{"formula": "Ni4Au2Cu2Ag", "sg": "Cm, No. 8", "xc": "MACE-MPA-0 (machine-learned potential)", "Voigt–Reuss–Hill shear modulus [GPa]": 48.65, "VRH Young's modulus [GPa]": 131.1, "maximum phonon frequency at Γ (simulation cell) [1/cm]": 204.6, "ΔH_mix relative to Ni4Au2Ag3 (C2/m) and Ni4Au2Cu3 (C2/m) [meV/atom]": 11.04, "Poisson's ratio from the Hill-averaged bulk and shear moduli": 0.348, "longitudinal acoustic velocity (polycrystalline average) [km/s]": 4.207}
{"formula": "As2Se3", "sg": "C2/m", "case": "Ta substituting for As (6-fold site), 1 in 12", "xc": "HSE06+D3(BJ)", "calculated largest Eg near the Fermi energy [eV]": 0.792, "calculated HOMO-LUMO energy gap ΔEHL [eV]": 0.000, "experiment": "As2Se3 (P21/c): band gap = 1.99 eV (an indirect gap, at 10 K, by electroabsorption, on a single crystal)"}
{"formula": "CoIr3Sb4P4", "sg": "P1, No. 1", "xc": "hybrid DFT (HSE06)", "average volume per atom [A^3/atom]": 18}
{"formula": "Ta15Ru", "sg": "Pm-3m, No. 221", "case": "neutral tantalum vacancy (site 4 of 4), supercell of 32 atoms", "xc": "r2SCAN+D3(BJ)", "mean density of states in a window of roughly ±0.4 eV centred on EF [states/eV per atom]": 1.046}
{"formula": "MgAg3Ga3", "sg": "R-3, No. 148", "case": "(10-11)-oriented surface, film 12.2 angstroms in thickness", "xc": "hybrid DFT (HSE06)", "mean density of states in a window of roughly ±0.2 eV centred on EF [states/eV per atom]": 0.284}
{"formula": "CaF2-type PtAl2", "case": "zinc atom occupying an aluminum lattice site, 1/16 substitution", "xc": "BEEF-vdW", "mean density of states in a window of roughly ±0.4 eV centred on EF [states/eV per atom]": 0.400}
{"formula": "SrAl2S4", "sg": "I422, No. 97", "xc": "hybrid DFT (HSE06)", "bulk modulus K [GPa]": 37}
{"formula": "α-Mg2GeO4", "xc": "DFT (r2SCAN)", "mass density [g/cm^3]": 4.054, "average nearest-neighbor distance [angstrom]": 1.844, "a [angstrom]": 10.27, "cell parameter along the b axis [angstrom]": 6.013, "c-axis lattice parameter [angstrom]": 4.912, "mean bond length at the Ge site for 4-fold coordination [angstrom]": 1.766, "experiment": "density = 4.029 g/cm³ (olivine, single crystal, 298 K), a = 10.304, b = 6.032, c = 4.913 Å (on the paper's own axes)"}